First-principles data

According to DFT-PBEsol, AlInZr4 (#187) has a resistivity ρ at 300 K of 70.3 micro-ohm cm.
According to DFT (r2SCAN), SnGeO4 (#47) (+1.5% [100] uniaxial strain) has an E_strained − E_unstrained of 2.606 meV atom⁻¹ and an applied uniaxial stress (σ > 0 for tension) of 5.116 GPa.
According to DFT-PBEsol, PtYP2 (#119) has a resistivity ρ at 300 K of 26.4 micro-ohm cm.
According to PET-OMat-S (machine-learned potential), Al2GaN3 (#186) has an atomic volume of 11.0 A^3/atom.
According to hybrid DFT (HSE06), Mg4IrRhGe2 (P-6m2) has a ΔEf of -0.58 eV/atom.
As measured, Al2Ti (Cmmm) has a volume of 16.09 Å³/atom (diffraction). According to HISS, Al2Ti (#11) has an atomic volume of 15.8 A^3/atom.
According to DFT-PBEsol, V2WC2 (#166) has a bulk elastic modulus of 268 GPa.
At the DFT (r2SCAN) level, diarsenic pentasulfide (#43) shows a bulk elastic modulus of 7 GPa.
At the vdW-DF level, TlRuIrSc3 (#139) shows a calculated bandgap of 0.00 eV.
According to PET-OMAD-S (machine-learned potential), Al7P2AsSb4 (#160) has a Hill shear modulus of 29.63 GPa, a Young's modulus E in the Hill approximation of 76.14 GPa, an elastic constant C11 of 101.6 GPa, an elastic constant C12 of 38.38 GPa, an elastic constant C13 of 33.80 GPa and an elastic constant C33 of 116.1 GPa.
At the HSE12s level, NiZrSi4 (#166) shows a calculated bandgap of 0.00 eV.
At the DFT (r2SCAN) level, PtRuCuAl3 (Pmm2) shows a resistivity ρ at 300 K of 21.5 micro-ohm cm.
According to DFT (LDA), PbZn3STe3 (R3m) (remark: without LO-TO splitting) has a highest optical phonon frequency at Γ of 287 cm^-1.
According to HSE06+BSE, BClBrI (P21/m) (at 2 GPa) has a lowest direct exciton binding energy of 1.700 eV, a first bright exciton energy EX of 3.492 eV and a refractive index at 589 nm including excitonic effects of 2.087.
According to DFT-PBEsol, TiPtSi (F-43m) has a bulk elastic modulus of 180 GPa.
At the PET-OMat-S (machine-learned potential) level, MgTi2C (R3m) shows a Hill shear modulus of 50.58 GPa, a Young's modulus E in the Hill approximation of 127.7 GPa, an elastic constant C11 of 214.8 GPa, an elastic constant C12 of 63.79 GPa, an elastic constant C13 of 29.59 GPa and an elastic constant C33 of 150.8 GPa.
According to DFT-PBEsol, TiCu4TeS3 (#8) has a conduction-band effective mass of 0.65 m₀.
At the DFT (r2SCAN) level, Sn5Ni4Ge3 (#215) (+1.6% [001] uniaxial strain) shows an atomic volume of 18.4 A^3/atom.
At the BLYP level, Ba2GeSe4 (#40) shows a calculated bandgap of 2.13 eV.
According to DFT (r2SCAN), Ba2YO3F (P4/nmm) has a ΔEf of -3.48 eV/atom.
According to OFR2, Y2BaSe3 (#164) has a density of states N(E) averaged over approximately EF ± 0.2 eV of 0.418 states/eV per atom.
At the vdW-DF-C09 level, VCu3Se3Te (#160) shows a directionally averaged hole effective mass (harmonic mean) of 0.506 m₀.
At the HSEsol level, PdPt2Y (#65) shows an atomic volume of 16.6 A^3/atom.
According to DFT (r2SCAN), Cu2ScLuO2Te2 (#99) (constrained to the LuScCu2O2Se2 lattice) has a calculated smallest valence-to-conduction band gap at the same k-point of 1.879 eV.